With PET-MAD-S 1.6 (machine-learned potential), we obtain for tetragonal SnSi$_4$C$_5$ (#119) (remark: without LO-TO splitting) a highest phonon wavenumber at q = 0 (without LO–TO splitting) of 871 cm⁻¹. Experimentally, unstrained ZnSe (P63mc) has a volume of 22.39 Å³/atom (diffraction). Calculations on wurtzite zinc selenide (-0.75% biaxial strain in the (0001) plane) with DFT (PBEsol) yield an average volume per atom of 22.2 A^3/atom. Measurements on Ni3Co (Fm-3m) find an ordered moment of 1.9 μB (for Co, neutron diffraction). Calculations on L12 Ni$_3$Co with r2SCAN meta-GGA yield a c$_{12}$ of 197.9 GPa, a c$_{44}$ of 104.3 GPa, a largest local magnetic moment (spin contribution) of 1.981 μ_B, a Poisson's ratio (Hill) of 0.356, a polycrystalline longitudinal sound velocity of 5.903 km/s and a shear sound speed (polycrystalline) of 2.792 km/s. Calculations on tetragonal Sn$_2$PbSrO$_6$ (#107) with optB88-vdW (remark: doubtful) yield a reciprocal of the direction-averaged inverse hole effective mass of 1.313 m_0. Experimentally, LaFeO3 (Pnma) has an ordered moment of 4.6 μB (for Fe). Calculations on LaFeO3 (Pm-3m) with optB86b-vdW yield a near-Fermi-level density of states (DOS, window half-width ≈ 0.2 eV) of 0.528 states/eV per atom, an electron spin polarization in an energy window around E$_F$ of -67.35 % and a largest local magnetic moment (spin contribution) of 2.271 μ_B. Calculations on trigonal Ge$_2$InGaTe$_5$ (#156) with rev-vdW-DF2 yield an average volume per atom of 28.3 A^3/atom. With DFT (PBEsol), we obtain for AuIn2Sn2 (Aea2) (+3% biaxial strain in the (001) plane) an average volume per atom of 24.4 A^3/atom. With DFT (PBEsol), we obtain for rhombohedral Ta$_2$AgLiO$_6$ (#155) a reciprocal of the direction-averaged inverse hole effective mass of 1.864 m_0. In experiments on WP (Pnma), the Debye temperature is 472 K (single crystal, calorimetric, low-temperature specific heat). With DFT (PBEsol), we obtain for tetragonal tungsten phosphide (WP) (#109) a θ$_D$ from elastic constants of 431.9 K. With HSE06@PBE, we obtain for tetragonal Hf$_2$PbBaO$_6$ (#123) a calculated bandgap of 4.86 eV. With PBE+D3(BJ), we obtain for hexagonal SnSiC$_2$ (#186) (remark: without LO-TO splitting) a highest phonon wavenumber at q = 0 (without LO–TO splitting) of 878 cm⁻¹. With DFT (PBE), we obtain for orthorhombic GaInPAs (#25) an average volume per atom of 25.0 A^3/atom. With mBJ, we obtain for cubic FeMgZnH$_6$ (#216) a m$_e$* of 1.10 m_0. With MACE-MPA-0 (machine-learned potential), we obtain for orthorhombic lead metastannate (PbSnO$_3$) (#38) (-1% uniaxial strain along [001]) a strain energy of 0.666 meV per atom and a stress along the uniaxial loading direction (positive for tension) of -1.494 GPa. Calculations on FeRe2CSn (P4/mmm) with MACE-MPA-0 (machine-learned potential) (remark: not the ground state) yield a c$_{44}$ of 75.16 GPa. Calculations on rhombohedral IrLaBa$_2$O$_6$ (#148) (+1.2% biaxial strain in the (0001) plane) with HSE06 hybrid DFT yield a largest local magnetic moment (spin contribution) of 1.299 μ_B. As measured, LaB6 (Pm-3m) at ambient pressure has a volume of 10.26 Å³/atom (diffraction). With WC, we obtain for cubic lanthanum hexaboride (LaB$_6$) (#221) (at 6 GPa) an average volume per atom of 9.8 A^3/atom. Calculations on orthorhombic AlGaAsSb (#25) with HSE06@PBE (remark: doubtful: the step to a band edge, which was taken from another method's bands, may not hold here) yield a calculated minimum direct energy gap of 0.911 eV. Calculations on orthorhombic MnCrO$_4$ (#65) with DFT (PBE) yield an E$_f$ of -1.78 eV/atom. Calculations on monoclinic InSc$_3$YN$_5$ (#8) with DFT (PBE) yield an average volume per atom of 12.5 A^3/atom. As measured, Al3GaO6 (alloy, R-3c) has a band gap of 7.88 eV (film, XPS energy-loss onset). With GW (G0W0 from PBE), we obtain for rhombohedral Al$_3$GaO$_6$ (#148) a calculated bandgap of 7.50 eV. Calculations on tetragonal Al$_4$PAs$_3$ (#121) with MACE-MPA-0 (machine-learned potential) yield a c$_{44}$ of 51.85 GPa, a Poisson's ratio (Hill) of 0.310, an empirical-model Hv of 5.815 GPa, a polycrystalline longitudinal sound velocity of 6.482 km/s, a shear sound speed (polycrystalline) of 3.400 km/s and a θ$_D$ from elastic constants of 400.1 K. With DFT-LDA, we obtain for cubic AgCu$_3$Cl$_4$ (#215) (remark: without LO-TO splitting) a highest phonon wavenumber at q = 0 (without LO–TO splitting) of 264 cm⁻¹. With LDA (VWN), we obtain for tetragonal WAs (#109) a near-Fermi-level density of states (DOS, window half-width ≈ 0.2 eV) of 0.635 states/eV per atom and a Fermi velocity averaged over the Fermi surface of 4.053 10⁵ m/s. With DFT (PBE), we obtain for Cd3ZnTe2Se2 (Cmm2) (+1% biaxial strain in the (010) plane, other dimensions held) a reciprocal of the direction-averaged inverse hole effective mass of 0.133 m_0, a strain energy of 1.454 meV per atom and an average of the two in-plane principal stresses (tension taken as positive) of 0.917 GPa. With r2SCAN meta-GGA, we obtain for rhombohedral Al$_5$Co (#167) a near-Fermi-level density of states (DOS, window half-width ≈ 0.4 eV) of 0.520 states/eV per atom. Calculations on orthorhombic Sc$_5$GaN$_6$ (#38) with r2SCAN meta-GGA yield a maximum distance from Sc to its first-shell neighbors of 2.249 Å. Calculations on rhombohedral MoSiC$_2$ (#160) with RPBE yield a near-Fermi-level density of states (DOS, window half-width ≈ 0.2 eV) of 0.405 states/eV per atom and a Fermi velocity averaged over the Fermi surface of 2.982 10⁵ m/s. Calculations on a free-standing 2D crystal of molybdenum diselenide (MoSe$_2$) with DFT-LDA (remark: without LO-TO splitting) yield a highest phonon wavenumber at q = 0 (without LO–TO splitting) of 360 cm⁻¹. Calculations on B20 cobalt monosilicide (-3% biaxial strain in the (001) plane, other dimensions held) with DFT (PBEsol) yield a lowest zone-center optical phonon frequency (negative if imaginary) of 223.2 cm⁻¹. Measurements on La2Sb (I4/mmm) find a volume of 32.32 Å³/atom (diffraction). Calculations on La2Sb (I4/mmm) with DFT (PBE) yield an average volume per atom of 32.9 A^3/atom. With DFT (PBE), we obtain for orthorhombic AgIrW$_2$ (#25) (at 3 GPa) a calculated bandgap of 0.00 eV.